MgHgSn2P4 [#82] / r2SCAN+rVV10 / volume: 24.9 Å³ per atom
Hf3Ni4As4 [Immm] / r²SCAN / volume: 14.9 Å³ per atom
SiF4 [F-43m] / r²SCAN / volume: 27.8 Å³ per atom; vs lab value: SiF4 (I-43m): volume = 15.83 Å³/atom (diffraction)
Ti5In2Sb [#139] / r2SCAN+rVV10 / volume: 18.1 Å³ per atom